DFT results

formula, symmetry, experimental value, theory, result
Ba₂BiScO₆, Fm-3m, -, HSE, "computed smallest direct band-gap energy Eg,dir 3.59 eV; computed band gap with SOC 3.59 eV"
SiO₂ (silica), P-62c, "SiO2 (P42/mnm): optical gap 8.75 eV (single crystal, 290 K, optical absorption threshold)", HSE, "computed smallest direct band-gap energy Eg,dir 7.31 eV"
W₃S₁₄, P3, -, HSE06+D3, "computed smallest direct band-gap energy Eg,dir 2.58 eV; computed band gap with SOC 2.21 eV; crystallographic density Dx 4.32 g/cm3; formation energy ΔEcp relative to the most competing phases 48 meV atom⁻¹"
cubic potassium bismuthate, Pn-3, -, HSE, "computed smallest direct band-gap energy Eg,dir 2.22 eV; crystallographic density Dx 5.88 g/cm3"
ordered InAs₀.₂₅P₀.₇₅, P-43m, -, r²SCAN+rVV10, "computed smallest direct band-gap energy Eg,dir 0.81 eV"
ScOF (scandium oxyfluoride), Pmmn, -, r²SCAN+rVV10, "computed smallest direct band-gap energy Eg,dir 5.15 eV"
ZnBe3Se4, Pmn21, -, HSE, "computed smallest direct band-gap energy Eg,dir 3.99 eV"
Cs₃As (cesium arsenide), P6₃cm, -, HSE, "computed smallest direct band-gap energy Eg,dir 0.71 eV; computed band gap with SOC 0.65 eV"
Ge3Si3AsN7, P31c, -, HSE, "computed smallest direct band-gap energy Eg,dir 4.02 eV; computed band gap with SOC 3.98 eV; crystallographic density Dx 4.74 g/cm3; formation energy ΔEcp relative to the most competing phases 150 meV atom⁻¹"
IrSiS, P2₁/c, -, HSE, "computed smallest direct band-gap energy Eg,dir 1.97 eV; computed band gap with SOC 1.78 eV"
CdPtO₂(OH)₂, P2₁/c, -, HSE, "computed smallest direct band-gap energy Eg,dir 2.78 eV"
Li₂Mo₃Se₄, P-1, -, HSE, "computed smallest direct band-gap energy Eg,dir 2.07 eV; computed band gap with SOC 1.92 eV"